First-principles data

In2TeSe (C2/m), 2D sheet, 1-layer
functional: PET-OMAD-S+D3(BJ) (machine-learned potential)
enthalpy of formation: -0.09 eV/atom

Al3PAsSb (P3m1)
functional: r2SCAN
enthalpy of formation: -0.48 eV/atom

GaIn5Te4Se2, 2D sheet
functional: LAK
remark: doubtful: it includes the strain energy of another functional's geometry
enthalpy of formation: -0.52 eV/atom

In2Sc4O9 (Cm)
functional: SevenNet-0 (machine-learned potential)
enthalpy of formation: -2.84 eV/atom

In2HfSiO7 (Cm)
functional: MACE-MPA-0+D3(BJ) (machine-learned potential)
enthalpy of formation: -2.58 eV/atom

GaNiTi (P-62m)
functional: PET-OMat-S (machine-learned potential)
enthalpy of formation: -0.55 eV/atom

SiCO4 (C2221)
functional: PBE
remark: doubtful: it includes the strain energy of another functional's geometry
enthalpy of formation: -1.69 eV/atom

Al2Ga3PSb3As (Cm)
functional: PET-OMat-S (machine-learned potential)
enthalpy of formation: -0.24 eV/atom

Zn3Cd2PbSe6 (Cm)
functional: RPBE
remark: doubtful: it includes the strain energy of another functional's geometry
enthalpy of formation: -0.57 eV/atom

lithium indate (LiInO2) (I41/amd)
functional: PBE+rVV10L
remark: doubtful: it includes the strain energy of another functional's geometry
enthalpy of formation: -1.78 eV/atom

Ni7Ag (Fm-3m)
functional: BLYP
remark: doubtful: it includes the strain energy of another functional's geometry
enthalpy of formation: 0.23 eV/atom

Ga2PSb (P3m1)
functional: PBEsol
enthalpy of formation: -0.17 eV/atom

Sn3SiGeC3 (R3m)
functional: PET-OMat-S (machine-learned potential)
enthalpy of formation: 0.66 eV/atom

Sn4Ge9Si3 (P3m1)
functional: PBEsol
enthalpy of formation: 0.08 eV/atom

NiZrHfP (P21/m)
functional: PET-OMat-S (machine-learned potential)
enthalpy of formation: -0.99 eV/atom

InBPAs (P3m1)
functional: PET-OMat-S (machine-learned potential)
enthalpy of formation: 0.14 eV/atom

ZnMg3I8 (P-3m1)
functional: rev-vdW-DF2
enthalpy of formation: -1.23 eV/atom

Al4Ga4P3N5 (I-42m)
functional: PBEsol
remark: doubtful: it includes the strain energy of another functional's geometry
enthalpy of formation: -0.59 eV/atom

NbZrTi2Si8 (Cm)
functional: PBE
remark: doubtful: it includes the strain energy of another functional's geometry
enthalpy of formation: -0.53 eV/atom

VNbTa2Ti4Si8 (Cmmm)
functional: PBE
enthalpy of formation: -0.41 eV/atom

rutile (titanium(IV) oxide)
functional: RPBE
remark: doubtful: it includes the strain energy of another functional's geometry
enthalpy of formation: -2.81 eV/atom
observed: formation enthalpy = -943.9 kJ/mol, or -3.261 eV/atom (298 K, CODATA review of thermochemical data)

PtZrTa2Se8 (C2)
functional: PBE+D3(BJ)
enthalpy of formation: -0.73 eV/atom

Ga4SeS3 (Cm)
functional: rev-vdW-DF2
remark: doubtful: it includes the strain energy of another functional's geometry
enthalpy of formation: -0.68 eV/atom

Bi2InSbTe6 (Pm)
functional: PBE+D3
remark: doubtful: it includes the strain energy of another functional's geometry
enthalpy of formation: -0.22 eV/atom

B27 titanium monosilicide
functional: PBE
enthalpy of formation: -0.77 eV/atom
observed: formation enthalpy = -159 kJ/mol, or -0.824 eV/atom

Ga5As4Sb (R3m)
functional: SevenNet-0 (machine-learned potential)
enthalpy of formation: -0.29 eV/atom

Pt4S2Se3Te3 (P3m1)
functional: TPSS
remark: doubtful: it includes the strain energy of another functional's geometry
enthalpy of formation: -0.27 eV/atom

Pt2Co5Ni (Immm)
functional: PBEsol
enthalpy of formation: -0.01 eV/atom

NaLiSeS (P3m1)
functional: PBE
enthalpy of formation: -0.83 eV/atom

BiSnSbTe4 (R-3m)
functional: r2SCAN+rVV10
enthalpy of formation: -0.23 eV/atom

CdLi6Br8 (Fm-3m)
functional: r2SCAN+D3(BJ)
remark: doubtful: it includes the strain energy of another functional's geometry
enthalpy of formation: -1.76 eV/atom

antifluorite dirubidium selenide (Fm-3m)
functional: PBE+D3(BJ)
enthalpy of formation: -1.09 eV/atom